Calculated properties

silicon carbide (SiC) (space group I212121, orthorhombic), (001) biaxial strain, ε = +1% / PBEsol / volume per atom: 11.0 A^3/atom [experiment: unstrained SiC (R3m): volume = 10.35 Å³/atom (diffraction)]